Formula & Symmetry & Case & Method & Remark & Volume [Å³/atom] & observed \\
\hline
Ag$_2$MgC$_2$O$_6$ & P-3, No. 147 & - & r2SCAN+rVV10 & - & 11.6 & - \\
SrCaInN & Cmcm & - & SevenNet-l3i5 (machine-learned potential) & - & 24.2 & - \\
MnGe$_2$ & I4/mcm, No. 140 & - & DFT (r2SCAN) & doubtful & 15.0 & - \\
Al2CF2 & R-3m & - & r2SCAN+D3(BJ) & - & 10.3 & - \\
CrAgLiO$_4$ & I-4, No. 82 & +3.6% uniaxial strain along [001] & DFT-PBEsol & - & 14.3 & - \\
Ga5N2PAs2 & R3m & - & DFT (r2SCAN) & - & 17.5 & - \\
AlInN$_2$ & Pca2$_1$, No. 29 & - & DFT (LDA) & - & 12.4 & - \\
Zn$_2$CdSTe$_2$ & C222, No. 21 & - & DFT-PBEsol & - & 23.9 & - \\
Y3Mg4Al2 & C2/m & - & hybrid DFT (HSE06) & - & 24.4 & - \\
Ni$_7$Fe$_2$Mn$_5$ & P4/mmm, No. 123 & - & MEAM (force field) & - & 11.7 & - \\
LuCu6S8 & Fm-3m & - & hybrid DFT (HSE06) & - & 22.5 & - \\
ZnCu$_3$Ni$_4$ & I4/mmm, No. 139 & -2.4% biaxial strain in the (100) plane & MACE-MPA-0 (machine-learned potential) & - & 11.2 & - \\
Cd4Sn4Se7Te & Pmm2 & - & DFT-PBEsol & - & 30.4 & - \\
In$_{12}$NiCo & I4/mmm, No. 139 & -0.75% biaxial strain in the (110) plane & DFT-PBEsol & - & 22.5 & - \\
Ge$_5$Si$_4$C & Imm2, No. 44 & +0.5% biaxial strain in the (001) plane & DFT (r2SCAN) & - & 19.2 & - \\
TiNb2Ru4Al & R-3m & -2% biaxial strain in the (0001) plane & hybrid DFT (HSE06) & - & 14.3 & - \\
Al$_6$Ir$_5$Pt & Cmmm, No. 65 & - & PET-OMat-S (machine-learned potential) & - & 13.9 & - \\
Be2Zn2STe3 & Pmm2 & at 2 GPa & MACE-MPA-0 (machine-learned potential) & - & 23.1 & - \\
Mg2Pt4B & Cmmm & at 9 GPa & DFT (r2SCAN) & - & 14.2 & - \\
Al$_3$Pt$_4$ErSr$_2$ & P-4m2, No. 115 & - & PET-OMat-S (machine-learned potential) & - & 21.6 & - \\
C14H12N2O4 & P-1 & - & r2SCAN+D3(BJ) & - & 9.2 & volume = 9.71 Å³/atom (173 K, diffraction) \\
Al$_4$AuCuSc$_6$ & I4/mmm, No. 139 & - & hybrid DFT (HSE06) & - & 19.0 & - \\
Bi$_2$ZnCdLa$_2$O$_2$ & P-4m2, No. 115 & - & hybrid DFT (HSE06) & - & 23.2 & - \\
Au$_2$NaCs$_3$Sb$_2$ & Pm, No. 6 & - & DFT-PBEsol & - & 37.1 & - \\
Bi$_2$AgCa & P4/nmm, No. 129 & - & SOGGA & - & 25.7 & - \\
BaSb3 & P21/c & -2.4% biaxial strain in the (001) plane & DFT-PBEsol & - & 33.8 & - \\
Ti$_2$FeSi$_2$ & C2/m, No. 12 & -2% biaxial strain in the (001) plane & PET-OMat-S (machine-learned potential) & - & 13.7 & - \\
N & Immm, No. 71 & at 6 GPa & PET-OMAD-S+D3(BJ) (machine-learned potential) & - & 13.3 & - \\
NpF$_3$ & P6$_3$/m, No. 176 & - & PBEsol+U & - & 15.9 & - \\
Al$_5$Co & P4/mmm, No. 123 & - & DFT-PBEsol & - & 14.6 & - \\
Cu$_4$CoNb & F-43m, No. 216 & - & PET-OMat-S (machine-learned potential) & - & 12.6 & - \\
CuPd$_2$Hf & P4/mmm, No. 123 & - & LAK & - & 16.2 & - \\